Calculated properties

compound  space group  expt.  theory  remark  result
ordered ZrNbAl₀.₅Ga₀.₅  Cmcm  -  r²SCAN  -  ρ 6.713 g/cm³; mean distance to the closest neighbouring atom 2.794 Å; cell length a 5.481 Å; b 15.32 Å; unit cell dimension c 5.481 Å; average distance d_avg from Ga to the 9 nearest atoms 2.828 Å
AgSc₂AsSe₂  I4̄m2  -  r²SCAN  -  ρ 4.292 g/cm³; mean distance to the closest neighbouring atom 2.600 Å; cell length a 4.319 Å; unit cell dimension c 17.87 Å; average distance from the Sc site to its 4 nearest neighbors 2.607 Å
YMn₂SnSi  Cmcm  -  r²SCAN  -  ρ 5.815 g/cm³; mean distance to the closest neighbouring atom 2.645 Å; cell length a 5.998 Å; b 11.16 Å; unit cell dimension c 5.895 Å; average distance d_avg from Sn to the 5 nearest atoms 2.669 Å
AlTaO4  F-43m  AlTaO4 (alumotantite, Pbcn): density = 7.47 g/cm³  r²SCAN  -  ρ 3.191 g/cm³; mean distance to the closest neighbouring atom 1.760 Å; cell length a 8.272 Å; average distance from the Al site to its 4 nearest neighbors 1.745 Å
KNO₃  R32  KNO3 (niter, orthorhombic, Pnma): density = 2.1 g/cm³  PBEsol  -  ρ 1.958 g/cm³; mean distance to the closest neighbouring atom 1.552 Å; cell length a 5.516 Å; unit cell dimension c 9.760 Å; average distance from the K site to its 6 nearest neighbors 2.726 Å
ZnGa₂GeN₄  Pm  -  r²SCAN  -  ρ 6.074 g/cm³; mean distance to the closest neighbouring atom 1.891 Å; cell length a 5.183 Å; b 3.158 Å; unit cell dimension c 5.570 Å; β (conventional cell) 90.01 deg
Cs2PbClBr5  I4mm  -  HSE06  -  ρ 4.335 g/cm³; mean distance to the closest neighbouring atom 2.942 Å; cell length a 7.867 Å; unit cell dimension c 11.24 Å; average distance from the Pb site to its 6 nearest neighbors 2.676 Å
Ni₃Sb  P6₃/mmc  -  r²SCAN  -  ρ 9.844 g/cm³; mean distance to the closest neighbouring atom 2.566 Å; cell length a 5.234 Å; unit cell dimension c 4.235 Å; average distance from the Sb site to its 12 nearest neighbors 2.621 Å
Ni8LiCu3  P-3m1  -  r²SCAN  -  ρ 8.578 g/cm³; mean distance to the closest neighbouring atom 2.446 Å; cell length a 4.940 Å; unit cell dimension c 6.110 Å; average distance d_avg from Cu to the 12 nearest atoms 2.486 Å; average distance d_avg from Li to the 12 nearest atoms 2.497 Å
RuPSe  P21/c  density = 7.14 g/cm³ (arsenopyrite type, 298 K, X-ray density)  r²SCAN  -  ρ 7.116 g/cm³; mean distance to the closest neighbouring atom 2.393 Å; cell length a 5.936 Å; b 5.949 Å; unit cell dimension c 6.016 Å; β (conventional cell) 112.0 deg
TiCuAl₂  R3m  -  r²SCAN  -  ρ 4.626 g/cm³; mean distance to the closest neighbouring atom 2.647 Å; cell length a 2.806 Å; unit cell dimension c 26.11 Å; average distance from the Ti site to its 12 nearest neighbors 2.817 Å
SnCSi₃  Cm  -  r²SCAN  -  ρ 3.977 g/cm³; mean distance to the closest neighbouring atom 2.067 Å; cell length a 12.37 Å; b 3.672 Å; unit cell dimension c 9.008 Å; β (conventional cell) 118.6 deg
NaBeSb  P6₃/mmc  density = 3.71 g/cm³ (Ni2In type, directly measured density), a = 4.144, c = 9.32 Å (diffraction)  r²SCAN  -  ρ 3.683 g/cm³; mean distance to the closest neighbouring atom 2.711 Å; cell length a 4.153 Å; unit cell dimension c 9.283 Å; average distance d_avg from Sb to the 3 nearest atoms 2.398 Å
Sc₂RhNi  P4/mmm  -  r²SCAN  -  ρ 6.491 g/cm³; mean distance to the closest neighbouring atom 2.746 Å; cell length a 3.177 Å; unit cell dimension c 6.374 Å; average distance from the Ni site to its 14 nearest neighbors 2.927 Å
Sn₇SSe₅Te  R3m  -  PBEsol  -  ρ 6.196 g/cm³; mean distance to the closest neighbouring atom 2.958 Å; cell length a 4.222 Å; unit cell dimension c 72.15 Å; average distance from the Sn site to its first coordination shell 2.971 Å
ZnCdCl4  P2221  -  r²SCAN  -  ρ 3.156 g/cm³; mean distance to the closest neighbouring atom 2.347 Å; b 10.98 Å; average distance from the Cl site to its 2 nearest neighbors 2.382 Å
Mg2Zr3In3  C222  -  r²SCAN  -  ρ 6.165 g/cm³; mean distance to the closest neighbouring atom 2.978 Å; cell length a 6.092 Å; b 9.816 Å; unit cell dimension c 6.007 Å; average distance d_avg from Zr to the 12 nearest atoms 3.177 Å
AgBaAs  P-6m2  -  PBEsol  -  ρ 6.604 g/cm³; mean distance to the closest neighbouring atom 2.895 Å; cell length a 4.524 Å; unit cell dimension c 4.540 Å; average distance from the Ag site to its 3 nearest neighbors 2.612 Å
PtB₂O₄  C2/c  -  r²SCAN  -  ρ 7.393 g/cm³; mean distance to the closest neighbouring atom 1.531 Å; cell length a 9.765 Å; b 6.054 Å; unit cell dimension c 4.348 Å; β (conventional cell) 101.1 deg
ordered CdAl₀.₅In₁.₅O₄  R3̄m  -  r²SCAN  -  ρ 6.614 g/cm³; mean distance to the closest neighbouring atom 2.060 Å; cell length a 6.423 Å; unit cell dimension c 15.27 Å; average distance d_avg from Al to the 6 nearest atoms 1.975 Å; average distance d_avg from In to the 6 nearest atoms 2.172 Å
MgZn₂Se₃  P4̄m2  -  r²SCAN  -  ρ 4.545 g/cm³; mean distance to the closest neighbouring atom 2.486 Å; cell length a 4.063 Å; unit cell dimension c 17.35 Å; average distance from the Se site to its 4 nearest neighbors 2.494 Å
ordered Hf₀.₅Zr₀.₅TiP  I4mm  -  PBEsol  -  ρ 7.476 g/cm³; mean distance to the closest neighbouring atom 2.616 Å; cell length a 3.646 Å; unit cell dimension c 14.28 Å; average distance from the Hf site to its 5 nearest neighbors 2.687 Å
AuSe₂  P6₃/mmc  -  r²SCAN  -  ρ 8.026 g/cm³; mean distance to the closest neighbouring atom 2.488 Å; cell length a 4.095 Å; unit cell dimension c 10.11 Å; average distance from the Au site to its 6 nearest neighbors 2.718 Å
K4ZnBiSb  R3m  -  r²SCAN  -  ρ 2.992 g/cm³; mean distance to the closest neighbouring atom 3.137 Å; cell length a 6.044 Å; unit cell dimension c 29.07 Å; average distance from Sb to the nearest atom 2.476 Å; average distance from Bi to the nearest atom 2.545 Å
CuZnHgBO₄  I4̄  -  r²SCAN  -  ρ 7.792 g/cm³; mean distance to the closest neighbouring atom 1.725 Å; cell length a 4.710 Å; unit cell dimension c 7.770 Å; average distance from the O site to its first coordination shell 1.485 Å
TiNb₂Sb  P4₂/mmc  -  r²SCAN  -  ρ 8.122 g/cm³; mean distance to the closest neighbouring atom 2.683 Å; cell length a 5.256 Å; unit cell dimension c 5.261 Å; average distance from the Sb site to its 12 nearest neighbors 2.939 Å
Cd3Zn3S5Se  P3m1  -  r²SCAN  -  ρ 4.662 g/cm³; mean distance to the closest neighbouring atom 2.406 Å; cell length a 4.003 Å; unit cell dimension c 19.83 Å; average distance from the Cd site to its 4 nearest neighbors 2.524 Å
TaWSi₂As₂  P4mm  -  r²SCAN  -  ρ 10.05 g/cm³; mean distance to the closest neighbouring atom 2.588 Å; cell length a 3.493 Å; unit cell dimension c 7.727 Å; average distance from the W site to its 9 nearest neighbors 2.650 Å
Pt₂CuIn  I4/mmm  -  r²SCAN  -  ρ 15.31 g/cm³; mean distance to the closest neighbouring atom 2.759 Å; cell length a 4.065 Å; unit cell dimension c 7.462 Å; average distance from the In site to its 12 nearest neighbors 2.797 Å
CdMnS₂  Pmm2  -  HSE06  not the ground state  ρ 3.992 g/cm³; mean distance to the closest neighbouring atom 2.485 Å; cell length a 4.091 Å; b 4.091 Å; unit cell dimension c 17.25 Å; average distance from the S site to its 4 nearest neighbors 2.501 Å
Mo₂PtRh  P4/mmm  -  r²SCAN  -  ρ 13.74 g/cm³; mean distance to the closest neighbouring atom 2.712 Å; cell length a 3.835 Å; unit cell dimension c 4.027 Å; average distance from the Pt site to its 12 nearest neighbors 2.757 Å
Ti₂PdPtZn₂In₂  P4̄m2  -  r²SCAN  -  ρ 9.570 g/cm³; mean distance to the closest neighbouring atom 2.750 Å; cell length a 4.538 Å; unit cell dimension c 6.384 Å; average distance from the Pt site to its 8 nearest neighbors 2.773 Å